First-principles data

Pt5NiGe3 (space group Amm2), at 6 GPa | DFT-PBEsol | calculated band gap 0.0 eV
ZrSnPtS6 (space group P3m1) | ωB97X | calculated band gap 5.8 eV
ordered Sn0.5Si2.5N4 (space group Pm), shear strain of +4.5% between the [010] and [001] directions | DD-RSH-CAM (remark: doubtful: differences from other cells or methods may come from unequal k-meshes, smearings or other settings) | calculated band gap 5.5 eV
TaW6Ti (space group P4/mmm) | rev-vdW-DF2 | calculated band gap 0.0 eV
güggenite (MgCu2O3), uniaxial strain ∥ [100]: -0.5% | optPBE-vdW | calculated band gap 0.0 eV [experiment: unstrained MgCu2O3 (Pmmn): band gap 1.0 eV]
calcium dicarbide-III | DFT-r2SCAN | calculated band gap 2.6 eV
C2H7N3S2 (space group P-1), at 1 GPa | HSE06+D3(BJ) | calculated band gap 2.5 eV
ScTlSe2O8 (space group P-3m1) | DD-RSH-CAM | calculated band gap 7.6 eV
Al3BN4 (space group R3m) | DFT-HSE06 | calculated band gap 4.3 eV
Co2PtAl4 (space group R3m), R3m-ordered, unlike-pair fraction 50% | DFT (LDA) | calculated band gap 0.0 eV
Ca2Ir3As4 (space group P4mm), under uniaxial strain of +1.5% in the [001] direction, other dimensions fixed | MS2 | calculated band gap 0.0 eV
V3NP (space group I4/mcm) | DFT-HSE06 | calculated band gap 0.0 eV [experiment: V3NP (filled Re3B type, Cmcm): band gap 0 eV (a metal, no gap)]
Pb5Ge3O8 (space group I4mm) | DFT-PBEsol | calculated band gap 0.8 eV
C26H26S2 (space group P-1), at 3 GPa | rVV10 (remark: doubtful: the cell isn't fully relaxed) | calculated band gap 2.1 eV
CdPb4S4Se (space group R3m), constrained to the MgPb4S4Se lattice | DFT-HSE06 | calculated band gap 0.9 eV
Al6Si5 (space group R-3c), uniaxial strain ∥ [0001]: +1% | DFT-HSE06 | calculated band gap 1.0 eV
Ca2AgPt3 (space group R-3m) | DFT-HSE06 | calculated band gap 0.0 eV
ScGeBiTe4, sheet, +3% biaxial strain in its plane | DFT-PBEsol | calculated band gap 0.8 eV
Sn2HfF8 (space group C2/m), biaxially strained by -1.5% in the (001) plane | evGW0@r2SCAN | calculated band gap 6.7 eV
Co6LiZnGa4 (space group I4/mmm), biaxially strained by +1% in the (100) plane | r2SCAN+SOC | calculated band gap 0.0 eV
ordered Hf0.5Ti2.5C2 (space group P3m1), at 8 GPa | DFT (LDA) | calculated band gap 0.0 eV
arsenic(V) chloride (AsCl5) (space group C2/m), at 1 GPa | GW (G0W0 from r2SCAN) | calculated band gap 3.0 eV
Ni3Fe3Cu2 (space group Cmmm) | DFT (LDA) | calculated band gap 0.0 eV
Hf8Ru3Pd (space group P4/mmm) | DFT-HSE06 | calculated band gap 0.0 eV
Ca2LiAuIn4 (space group Amm2), on the lattice of Sr2LiAuIn4 | DFT-HSE06 | calculated band gap 0.0 eV
SrCaPt2Al6 (space group Amm2) | DFT-PBEsol | calculated band gap 0.0 eV
BaFe2As4O14 (space group C2/c), constrained to the BaFe2P4O14 lattice | DFT-r2SCAN | calculated band gap 1.6 eV
1T-Nb2CS2 (space group P-3m1), at 0.5 GPa | HSE06+D3(BJ) | calculated band gap 0.0 eV [experiment: Nb2CS2 (MXene) at ambient pressure: band gap 0 eV (a metal, no gap)]
Pb3Sn3Se4Te2 (space group C2/m) | DFT-PBEsol | calculated band gap 0.0 eV
RhTeBr (space group P3m1) | DFT-HSE06 | calculated band gap 1.4 eV
beta-cristobalite-type germanium(IV) oxide (space group I-42d) | DFT-HSE06 | calculated band gap 5.9 eV [experiment: GeO2 (rutile, P42/mnm): band gap 4.68 eV (10 K, optical absorption)]
MoW3Se7Te (space group P3m1) | HSE06+D3(BJ) | calculated band gap 1.2 eV